Simulation summary

| formula | space group | case | observed | method | remark | result |
|---|---|---|---|---|---|---|
| CaFe$_{2}$Si$_{2}$ | I4/mmm | -3% uniaxial strain along [001] | - | GGA-PBEsol | - | calculated band gap 0.0 eV |
| MnNiTe$_{2}$O$_{8}$ | P$\bar{3}$m1 | - | - | GGA-PBEsol | - | directionally averaged hole effective mass (harmonic mean) 0.935 m₀; max. atomic spin moment m$_{s}$ 2.441 μB |
| CaAlBr$_{6}$ | Fm$\bar{3}$m | - | - | MACE-MPA-0 (machine-learned potential) | - | heat of formation -1.3 eV per atom |
| Pb$_{2}$S$_{3}$ | P2$_{1}$/c | - | - | r²SCAN | doubtful: the gap is so narrow that the bands may be crossed or inverted | calculated band gap 0.1 eV |
| TaW$_{4}$Ru$_{4}$ | I4/mmm | - | - | r²SCAN | - | DOS near E$_{F}$ (about ±0.2 eV) 0.884 states/eV per atom; shear modulus (VRH average) 109.1 GPa; VRH-averaged elastic modulus E 290.7 GPa; C11 409.5 GPa; C12 223.3 GPa; C13 222.2 GPa |
| Pb$_{2}$SnZnSe$_{4}$ | Pm | on the lattice of Pb2SnZnS4 | - | r2SCANh | - | calculated minimum direct band gap 1.835 eV; median energy of optical transitions 4.555 eV |
| KNdSe$_{2}$ | R$\bar{3}$m | - | a = 4.313 Å (single crystal, 300 K, single-crystal X-ray diffraction) | GGA-PBEsol | not the ground state | mass density 4.755 g/cc; mean NN distance 3.019 Å; unit-cell parameter a 4.283 Å; unit cell dimension c 22.51 Å; mean K-site bond distance (CN = 6) 3.302 Å |
| Ba$_{2}$Mn$_{2}$Rh$_{2}$As$_{3}$P | C2 | at 4.5 GPa | - | MACE-MPA-0 (machine-learned potential) | - | atomic volume 20 Å^3/atom |
| Ba$_{2}$SrFeO$_{6}$ | I4/m | - | - | GGA-PBEsol | - | heat of formation -2.2 eV per atom |
| RbB$_{3}$S$_{5}$ | P1 | on the lattice of KB3S5 | - | r²SCAN | - | calculated minimum direct band gap 2.941 eV |
| La2PbZrO6 | R3 | - | - | HSE | - | heat of formation -3.1 eV per atom |
| MnFe2Si | Fm-3m | +2% biaxial strain in the (001) plane | - | GGA-PBEsol | - | orbital part of the moment on the most strongly magnetic element 0.017 μB; strain energy 3.003 meV/atom; direction-averaged in-plane stress σ$_{ip}$ (positive for tension) 4.202 GPa |
| Mo$_{2}$Co$_{3}$Si$_{4}$ | Imm2 | - | - | GGA-PBEsol | - | heat of formation -0.4 eV per atom |
| Au$_{2}$Ge | Fm$\bar{3}$m | - | - | GGA-PBEsol | - | atomic volume 19 Å^3/atom |
| yttrium dicarbide | C2/c | - | - | PET-OMat-S (machine-learned potential) | - | bulk elastic modulus 95 GPa |
| BaPbTa$_{2}$O$_{6}$ | P4/mmm | - | - | MS2 | - | DOS near E$_{F}$ (about ±0.2 eV) 0.341 states/eV per atom |